Simulation summary

| Compound | Space group | System | Functional | Remark | Result | expt. |
|---|---|---|---|---|---|---|
| TiAgF6 | P-1 | neutral F vacancy (site 1 of 3), 32-atom cell | HSE06 | - | computed largest gap near EF 2.655 eV; computed energy separation between the highest filled and lowest empty states 0.301 eV; total magnetization of the cell 3 μB; highest spin moment of any atom 0.697 μB | - |
| Pd7BiTe2 (100) surface | I4/mmm, No. 139 | 4.3 Å thick layer | PBEsol | - | vacuum work function 4.3 eV | - |
| Zn4B6O13 | I-43m, No. 217 | Se_O defect (4-fold site), doped with 7.69% selenium | HSE12 | - | computed largest gap near EF 6.639 eV; computed energy separation between the highest filled and lowest empty states 6.639 eV | undoped Zn4B6O13 (I-43m): band gap = 5.71 eV (UV cutoff edge in transmission) |
| Sn2Ge2S3Se5 | Pm | sheet, 1 layer | rVV10 | doubtful | CBM depth below vacuum 5.9 eV | - |